{"formula": "In₄SnO₈ (indium tin oxide)", "sg": "C2/m", "xc": "DFT-PBEsol", "remark": "without LO-TO splitting", "top zone-centre optical mode [cm-1]": 683}
{"formula": "LaBiO2I2", "sg": "P4mm", "xc": "DFT-PBEsol", "remark": "without LO-TO splitting", "top zone-centre optical mode [cm-1]": 445}
{"formula": "CdZn₅S₆ (cadmium zinc sulfide)", "sg": "R3m", "xc": "DFT-r2SCAN", "remark": "without LO-TO splitting", "top zone-centre optical mode [cm-1]": 347}
{"formula": "SrCa3S4", "sg": "P4/mmm", "case": "+1.5% uniaxial strain along [110]", "xc": "r2SCAN+D3(BJ)", "remark": "without LO-TO splitting", "top zone-centre optical mode [cm-1]": 298}
{"formula": "Mg₂S₃O", "sg": "P2₁", "xc": "DFT-PBEsol", "remark": "without LO-TO splitting", "top zone-centre optical mode [cm-1]": 622}
{"formula": "NaRuF₆ (sodium ruthenium fluoride)", "sg": "R3̄", "xc": "DFT-PBEsol", "remark": "doubtful: it relaxed to a cell whose proportions differ from the given one's by over 8%; without LO-TO splitting", "top zone-centre optical mode [cm-1]": 652}
{"formula": "Hg₂Zn₃S₂Te₃", "sg": "R3m", "case": "ε_biax = -1% in the (101̄0) plane", "xc": "Stillinger-Weber (force field)", "remark": "without LO-TO splitting", "top zone-centre optical mode [cm-1]": 406}
{"formula": "Zr₂Nb₂CN", "sg": "P2/m", "xc": "DFT-PBEsol", "remark": "without LO-TO splitting", "top zone-centre optical mode [cm-1]": 649}
{"formula": "CsYO2", "sg": "P63/mmc", "xc": "DFT-PBEsol", "remark": "without LO-TO splitting", "top zone-centre optical mode [cm-1]": 490}
{"formula": "Cr-Tl compound Cr₂Tl", "sg": "I4/mmm", "xc": "DFT-PBEsol", "remark": "without LO-TO splitting", "top zone-centre optical mode [cm-1]": 334}
{"formula": "MoNAs", "sg": "C2/m", "xc": "DFT-r2SCAN", "remark": "without LO-TO splitting", "top zone-centre optical mode [cm-1]": 559}
{"formula": "In-Lu-Zn compound InLuZn", "sg": "P6̄2m", "xc": "SevenNet-l3i5 (machine-learned potential)", "remark": "without LO-TO splitting", "top zone-centre optical mode [cm-1]": 160}
{"formula": "CsC2N2Br", "sg": "R-3m", "xc": "PET-MAD-S 1.6 (machine-learned potential)", "remark": "without LO-TO splitting", "top zone-centre optical mode [cm-1]": 2170}
{"formula": "Ba-Au-Zn compound BaAu₂Zn₂", "sg": "I4/mmm", "xc": "DFT-r2SCAN", "remark": "without LO-TO splitting", "top zone-centre optical mode [cm-1]": 149}
{"formula": "Au-Ni-In compound AuNiIn", "sg": "F4̄3m", "xc": "BEEF-vdW", "remark": "without LO-TO splitting", "top zone-centre optical mode [cm-1]": 150}
{"formula": "Zn-Ir compound Zn₃Ir", "sg": "I4/mmm", "xc": "DFT-PBEsol", "remark": "without LO-TO splitting", "top zone-centre optical mode [cm-1]": 209}
{"formula": "GaAlAsSb", "sg": "Pmm2", "case": "ε_biax = -1% in the (001) plane", "xc": "DFT-PBEsol", "remark": "without LO-TO splitting", "top zone-centre optical mode [cm-1]": 349}
{"formula": "Pb₆S₅Te", "sg": "C2/m", "xc": "DFT-r2SCAN", "remark": "without LO-TO splitting", "top zone-centre optical mode [cm-1]": 212}
{"formula": "Li₂InAlSe₂S₂", "sg": "C2", "xc": "DFT-r2SCAN", "remark": "without LO-TO splitting", "top zone-centre optical mode [cm-1]": 443}
{"formula": "Mg-Hf-Au compound MgHf₂Au₃", "sg": "P4/mmm", "case": "at p = 10 GPa", "xc": "DFT-HSE06", "remark": "without LO-TO splitting", "top zone-centre optical mode [cm-1]": 278}
{"formula": "infinite-layer SrCuO₂", "sg": "P4/mmm", "case": "strained +4.5% in shear between [110] and [001]", "experiment": "unstrained SrCuO2 (Cmcm): highest zone-centre phonon 580 cm⁻¹ (single crystal, polarized far-infrared reflectivity fit)", "xc": "PET-OMAD-S (machine-learned potential)", "remark": "without LO-TO splitting", "top zone-centre optical mode [cm-1]": 509}
{"formula": "Hf-Mo-Pd compound Hf₂MoPd", "sg": "P4/mmm", "xc": "MACE-MPA-0 (machine-learned potential)", "remark": "without LO-TO splitting", "top zone-centre optical mode [cm-1]": 172}
{"formula": "Ti₃ZnGa₃Ge₂ (titanium zinc gallium germanide)", "sg": "P6̄2m", "xc": "DFT-PBEsol", "remark": "without LO-TO splitting", "top zone-centre optical mode [cm-1]": 259}
{"formula": "Sc-Rh compound Sc₅Rh", "sg": "C2/m", "xc": "DFT-PBEsol", "remark": "without LO-TO splitting", "top zone-centre optical mode [cm-1]": 255}
{"formula": "Pd₂Cl₅F₃", "sg": "Cm", "case": "ε_biax = -3.6% in the (001) plane, all other strains zero", "xc": "CHGNet 0.3.0 (machine-learned potential)", "remark": "without LO-TO splitting", "top zone-centre optical mode [cm-1]": 462}
{"formula": "Sr-Cd-Bi compound SrCd₂Bi₂", "sg": "P3̄m1", "xc": "DFT (LDA)", "remark": "without LO-TO splitting", "top zone-centre optical mode [cm-1]": 125}
{"formula": "V₂Se (vanadium selenide)", "sg": "P4/nmm", "xc": "vdW-DF3-opt1", "remark": "without LO-TO splitting", "top zone-centre optical mode [cm-1]": 324}
{"formula": "barium metavanadate (BaV₂O₆)", "sg": "C2/m", "xc": "PET-OMat-S (machine-learned potential)", "remark": "without LO-TO splitting", "top zone-centre optical mode [cm-1]": 951}
{"formula": "CaScZn4", "sg": "Pmmm", "case": "+1% biaxial strain in the (001) plane", "xc": "PET-MAD-S 1.6 (machine-learned potential)", "remark": "without LO-TO splitting", "top zone-centre optical mode [cm-1]": 220}
{"formula": "Cs2BiOF5", "sg": "I4mm", "xc": "PBE0", "remark": "without LO-TO splitting", "top zone-centre optical mode [cm-1]": 701}
{"formula": "CsRhSe2", "sg": "R-3m", "xc": "DFT-r2SCAN", "remark": "without LO-TO splitting", "top zone-centre optical mode [cm-1]": 228}
{"formula": "AgIn2PS2", "sg": "I-4m2", "xc": "MACE-MPA-0 (machine-learned potential)", "remark": "without LO-TO splitting", "top zone-centre optical mode [cm-1]": 309}